Calculated properties

* Sr2TiMnO6 (P4/mmm, no. 123), under biaxial strain of +0.8% in the (001) plane: PBE (remark: not the ground state) magnetic moment per atom 0.3 μB/atom
* MgSn3Cd2O6 (P4mm, no. 99): PBE+D3(BJ) directionally averaged hole effective mass (harmonic mean) 0.916 m_0
* MgF2 (Pa-3), at 10 GPa: PBEsol mean atomic volume 9 Å³/atom; vs experiment: MgF2 (P42/mnm) at ambient pressure: volume = 10.87 Å³/atom (diffraction)
* MgCo3O4 (Pm, no. 6): rigid-ion Morse (force field) shear modulus (VRH average) 32.64 GPa, Hill Young's modulus E_H 89.61 GPa, Poisson's ratio (Voigt–Reuss–Hill average) 0.373, polycrystalline longitudinal sound velocity 5.922 km/s, transverse elastic wave velocity in the polycrystal 2.668 km/s, Θ_D (elastic) 391.3 K
* herzenbergite (SnS): vdW-DF-cx (remark: doubtful) calculated bandgap 0.7 eV; vs experiment: band gap = 1.1 eV (orthorhombic, approximate)
* InAl2N3 (P3m1, no. 156), lattice fixed to that of GaAl2N3: HSE06@PBE calculated bandgap 2.8 eV
* InGaSSe (P-3m1): PBE+D3(BJ) cell length a 3.799 angstrom, unit-cell edge length c 16.15 angstrom, density 4.862 g/cm^3, nearest-neighbor distance averaged over all atoms 2.510 angstrom
* PbSi6C7 (I-4m2, no. 119): PET-OMat-S (machine-learned potential) formation enthalpy 0.1 eV per atom
* NbCrN (P4/nmm, no. 129), under biaxial strain of -1% in the (001) plane: PBE cell length a 2.994 angstrom, unit-cell edge length c 7.409 angstrom, density 7.945 g/cm^3, nearest-neighbor distance averaged over all atoms 2.072 angstrom, shortest N–neighbor distance in the first coordination shell 2.040 angstrom, longest N–X distance (X = first-shell neighbor) 2.338 angstrom; vs experiment: unstrained NbCrN (P4/nmm): a = 3.029, c = 7.36 Å (powder X-ray diffraction)
* SnPbGeSiO8 (P2, no. 3): PBEsol formation enthalpy -1.7 eV per atom
* Os2B3C (Pmn21, no. 31), under 8 GPa: PBE mean atomic volume 9 Å³/atom
* LaIr3Si2 (P6/mmm, no. 191): optB88-vdW average DOS within approximately ±0.2 eV of the Fermi level 0.319 states/eV per atom